First-principles data

r2SCAN meta-GGA predicts that LiAgSi2 (space group P-6m2) has a heat of formation of 0.64 eV per atom.

DFT (PBEsol) gives IrB2 (space group Pmmn) (under an applied pressure of 20 GPa) a computed electronic band gap of 0.00 eV.

AM05 gives BaSrAgBi (space group F-43m) ((111) biaxial strain, ε = +2%) a cell volume per atom of 35.1 Å3/atom.

r2SCAN meta-GGA predicts that Ba2IrAu (space group R3m) ((0001) biaxial strain, ε = +1.2%) has a mean Fermi velocity ⟨vF⟩ of 2.228 10⁵ m/s, an elastic strain energy of 2.652 meV per atom and a mean in-plane normal stress in the tension-positive convention of 1.072 GPa.

r2SCAN meta-GGA gives CoPt4Ni3Si4 (space group Pm) a heat of formation of -0.56 eV per atom.

rMS-RPBEl predicts that RuZr5N5 (space group C2/m) (uniaxial strain ∥ [100]: +3%) has a computed electronic band gap of 0.00 eV.

optB88-vdW gives FeTa2TeS5 (space group Cm) (remark: doubtful: it includes the strain energy of another functional's geometry) a heat of formation of -0.85 eV per atom.

r2SCAN meta-GGA predicts that Ge2Sn4Se5Te (space group P3m1) (+4.5% shear strain between [1-100] and [11-20]) has an elastic strain energy of 5.128 meV per atom and a τ of 1.326 GPa.

DFT (PBEsol) gives CoPt7Ge4 (space group Pm) (+3% biaxial strain in the (001) plane) a lattice constant a of 5.826 Å, a lattice constant b of 4.120 Å, a c-axis lattice parameter of 7.511 Å, a density of 15.80 g/cc, a mean nearest-neighbor separation of 2.441 Å and a minimum distance from Pt to its nearest neighbors of 2.400 Å.

HSE12 gives AsOF (space group P21) ((010) biaxial strain, ε = +0.5%) a computed minimum direct band gap of 6.061 eV.

DFT (PBEsol) predicts that MgZn5S6 (space group C222) (uniaxial ε_[001] = -3%, ε⊥ = 0) has a harmonic mean of the directional hole effective masses of 0.437 m_0, a median optical transition energy E_med of 6.300 eV, an elastic strain energy of 5.988 meV per atom and a longitudinal stress in uniaxial tension (+) or compression (−) of -3.070 GPa.

DFT (PBEsol) gives Lu4Co2Sn5 (space group C2/m) a lowest zone-center optical phonon frequency (negative if imaginary) of 50.86 1/cm.

DFT (PBEsol) gives TiFe2Cd (space group P4/mmm) (remark: doubtful) a lowest zone-center optical phonon frequency (negative if imaginary) of 94.80 1/cm.

DFT (PBEsol) gives CuAlF5 (space group Immm) a magnetization M of 0.14 μB per atom.

DFT (PBEsol) predicts that Ca2CuInO3S (space group P4/nmm) has a cell volume per atom of 14.9 Å3/atom.

LMBJ predicts that SrSnO3 (space group Imma) ((100) biaxial strain, ε = -1%) has a harmonic mean of the directional hole effective masses of 1.849 m_0.

HSE06 hybrid DFT predicts that MnFeCo20Ni2 (space group Amm2) has a computed electronic band gap of 0.00 eV.

MS-PBEl gives CaB2Se4 (space group Cccm) (with the lattice vectors of CaB2S4) a harmonic mean of the directional hole effective masses of 0.469 m_0.

PET-MAD-S 1.6+D3(BJ) (machine-learned potential) predicts that HfTeSe4 (space group C2/m) has a bulk modulus B0 of 27 GPa.

r2SCAN meta-GGA gives In6N2P3As (space group P3m1) a lattice constant a of 3.983 Å, a c-axis lattice parameter of 19.72 Å, a density of 5.421 g/cc and a mean nearest-neighbor separation of 2.368 Å.

DFT (PBEsol) predicts that Y2ZnSnO6 (space group C2/m) has a strong-absorption onset (α = 10 μm⁻¹) of 4.262 eV, a R(589 nm) of 14.63 %, a real part of the complex refractive index at 589 nm of 2.239, an optical constant k at λ = 589 nm of 0.000, a real part of the complex refractive index at 193 nm of 2.700 and an optical constant k at λ = 193 nm of 1.122.

DFT (PBEsol) gives PtNi2Al3 (space group P4/mmm) a cell volume per atom of 12.6 Å3/atom.

SevenNet-0 (machine-learned potential) predicts that BaLi4Y4 (space group I4/mmm) has a lowest zone-center optical phonon frequency (negative if imaginary) of -56.29 1/cm.

r2SCAN meta-GGA gives Hf2Zn3Si (space group Fmmm) a heat of formation of -0.39 eV per atom.

optB88-vdW predicts that C5H7N11O6 (space group P-1) (at 0.5 GPa) has a computed electronic band gap of 1.56 eV.

HISS gives Hf6SnBi2 (space group P-62m) (uniaxial strain ∥ [0001]: +1.5%) a density of states within about 0.2 eV of the Fermi energy of 0.280 states/eV per atom.

HSE06 hybrid DFT gives Fe2Mn (space group C2/m) (uniaxial ε_[010] = +3%, ε⊥ = 0) a magnetization M of 0.00 μB per atom.

DFT (PBEsol) predicts that Zr3NbAl2C2 (space group P3m1) ((0001) biaxial strain, ε = +1%) has a density of states within about 0.2 eV of the Fermi energy of 0.378 states/eV per atom, an elastic strain energy of 2.697 meV per atom and a mean in-plane normal stress in the tension-positive convention of 2.633 GPa.

HSE06 hybrid DFT gives Ni2In-type SrF2 (space group P63/mmc) (under an applied pressure of 12 GPa) a lattice constant a of 4.040 Å, a c-axis lattice parameter of 5.316 Å, a density of 5.553 g/cc, a mean nearest-neighbor separation of 2.441 Å, a minimum distance from Sr to its nearest neighbors of 2.332 Å and a d_max from Sr to its first coordination shell of 2.332 Å. When SrF2 (phase not stated) at ambient pressure is measured, the density is 4.319 g/cm³ (80 K).

DFT (PBEsol) predicts that CuNbO3 (space group C2/m) has a cell volume per atom of 13.8 Å3/atom. Experimentally, CuNbO3 (C2/m) has a volume of 13.54 Å³/atom (diffraction).

SevenNet-0 (machine-learned potential) gives AgAsSe (space group P21/m) (remark: doubtful: it relaxed to a cell whose proportions differ from the given one's by over 8%) a lowest zone-center optical phonon frequency (negative if imaginary) of 34.36 1/cm.

HSE06 hybrid DFT gives Ti3MoSi4 (space group Pmmm) (-1.5% biaxial strain in the (001) plane) a density of states within about 0.2 eV of the Fermi energy of 0.359 states/eV per atom.